DFT results

formula	space group	system	method	remark	result	measured
tetragonal FePd$_{6}$Cu	No. 123	-	r2SCAN	-	volume 14.3 Å³ per atom	-
monoclinic Mo$_{4}$CoNi$_{3}$Si$_{4}$	No. 6	at the lattice parameters of Ti$_{4}$CoNi$_{3}$Si$_{4}$	r2SCAN	-	mean distance to the nearest neighbour 2.373 Å; mean distance from the Mo site to its 11 nearest neighbours 2.720 Å	-
orthorhombic CdSnO$_{2}$	No. 25	at a pressure of 4 GPa	rVV10	-	volume 16.5 Å³ per atom	-
tetragonal Au$_{2}$HgGeS$_{4}$	No. 121	-	PET-OMAD-S+D3(BJ) (machine-learned potential)	-	lowest optical phonon at the zone centre (negative if imaginary) -32.49 cm⁻¹	-
orthorhombic BaHfSe$_{3}$	No. 38	-	SCAN	-	onset of strong absorption (10 per μm) 1.708 eV; reflectance at 589 nm 33.97 %; refractive index at 589 nm 3.552; extinction coefficient at 589 nm 0.892; refractive index at 193 nm 2.277; extinction coefficient at 193 nm 1.616	-
Fe4USi4	I4/m, #87	-	MS0	not the ground state	density of states within about 0.2 eV of the Fermi level 0.739 states/eV per atom; spin polarisation near the Fermi level 50.95 %; largest spin moment on one atom 1.841 μB	-
tetragonal Co$_{4}$CuSn$_{5}$	No. 123	-	PBEsol+SOC	-	calculated band gap 0.00 eV	-
trigonal SnZnS$_{2}$	No. 156	-	HSE06+D3(BJ)	-	volume 22.8 Å³ per atom	-
BaSrCa2Te8	P422	-	HLE17	-	calculated smallest direct gap 1.517 eV	-
Cr2MoTe6	C2/m	on the lattice of V2MoTe6	rVV10	doubtful	net magnetic moment 0.39 μB per atom	-
Ge$_{2}$Bi$_{2}$Se$_{5}$	-	sheet, in-plane ε$_{xx}$ = ε$_{yy}$ = +0.5%	PBEsol	-	mean electron effective mass 0.11 electron masses	-
monoclinic Fe$_{2}$Co$_{3}$Pd$_{4}$	No. 12	-	PBEsol+DMFT	-	largest lasting moment of a d shell in the paramagnet 2.724 μB; largest instantaneous moment of a d shell 2.889 μB	-
tetragonal VMoPd$_{8}$	No. 83	-	r2SCAN	-	density 11.34 g/cm³; mean distance to the nearest neighbour 2.705 Å; lattice constant a 6.200 Å; lattice constant c 3.804 Å; mean distance from the Pd site to its 12 nearest neighbours 2.748 Å	-
hexagonal UIr$_{3}$B$_{2}$	No. 191	uniaxial strain ε = +0.5% along [0001]	PET-OMat-S (machine-learned potential)	-	volume 13.6 Å³ per atom	unstrained UIr3B2 (P6/mmm): volume = 13.24 Å³/atom (diffraction)
monoclinic dibismuth tetroxide (BiO$_{2}$)	No. 15	(100) in-plane biaxial strain of -3%	r2SCAN	-	volume 13.7 Å³ per atom	unstrained BiO2 (C2/c): volume = 13.98 Å³/atom (diffraction)
tetragonal AgAlGeS$_{4}$	No. 82	-	PET-OMAD-S+D3(BJ) (machine-learned potential)	-	formation energy -0.65 eV per atom	-
WMoAs2Br2	P3m1	-2% biaxial strain in the (0001) plane	rev-vdW-DF2	-	calculated band gap 0.49 eV	-
tetragonal Au$_{5}$Zn$_{4}$Ge	No. 123	at a pressure of 4 GPa	r2SCAN	-	volume 15.7 Å³ per atom	-
monoclinic ordered AuInTe$_{0.25}$Se$_{1.75}$	No. 6	-	r2SCAN	-	hole mass (harmonic mean over directions) 0.450 m_e	-
In5P3As2	C2	-	PET-OMat-S (machine-learned potential)	-	formation energy -0.23 eV per atom	-
orthorhombic Sn$_{5}$C$_{4}$O	No. 71	(001) in-plane biaxial strain of +1.5%	r2SCAN	-	density of states within about 0.2 eV of the Fermi level 0.145 states/eV per atom; energy relative to the unstrained cell 6.334 meV/atom; mean in-plane stress, positive in tension 4.724 GPa	-
rhombohedral In$_{3}$Ga$_{4}$Sb$_{4}$As$_{3}$	No. 160	-	SevenNet-l3i5 (machine-learned potential)	without LO-TO splitting	highest zone-center phonon frequency 211 cm⁻¹	-
orthorhombic Pb$_{2}$MgS$_{3}$	No. 38	-	r2SCAN	-	mean electron effective mass 0.26 electron masses	-
trigonal ordered In$_{0.75}$Al$_{0.25}$P$_{0.5}$As$_{0.5}$	No. 156	-	PET-MAD-S 1.6 (machine-learned potential)	-	elastic constant C44 26.14 GPa; Poisson's ratio (Hill average) 0.292; Vickers hardness (empirical estimate) 4.648 GPa; longitudinal speed of sound in a polycrystal 4.713 km/s; transverse speed of sound in a polycrystal 2.554 km/s; elastic Debye temperature 287.7 K	-
orthorhombic Fe$_{2}$PtAu$_{3}$Ir$_{2}$	No. 47	-	MACE-MPA-0 (machine-learned potential)	-	shear modulus (Hill average) 69.88 GPa; Young's modulus (Hill average) 187.4 GPa; Poisson's ratio (Hill average) 0.341; longitudinal speed of sound in a polycrystal 4.091 km/s; transverse speed of sound in a polycrystal 2.011 km/s; elastic Debye temperature 270.2 K	-
rhombohedral MgVN$_{2}$	No. 166	(10$\bar{1}$1)-layered antiferromagnetic order	PBEsol	-	volume 9.0 Å³ per atom	-
monoclinic La$_{3}$Cu$_{2}$Ga$_{4}$	No. 12	-	PBEsol	-	lowest optical phonon at the zone centre (negative if imaginary) 38.39 cm⁻¹	-
cubic V$_{6}$PtAl	No. 200	-	LDA	-	density of states within about 0.2 eV of the Fermi level 1.455 states/eV per atom	-
CaLa2ZrO6	R-3	-	MS2	-	calculated smallest direct gap 4.609 eV	-
Cd5BeS3Te3	Cm	-1.2% biaxial strain in the (001) plane	r2SCAN	-	hole mass (harmonic mean over directions) 0.342 m_e; energy relative to the unstrained cell 1.877 meV/atom; mean in-plane stress, positive in tension -0.823 GPa	-
cubic SnNi$_{3}$S$_{4}$	No. 215	-	r2SCAN	-	bulk modulus 54 GPa	-
hexagonal Hf$_{3}$RhCo$_{2}$Al$_{3}$	No. 189	-	PBEsol	without LO-TO splitting	highest zone-center phonon frequency 361 cm⁻¹	-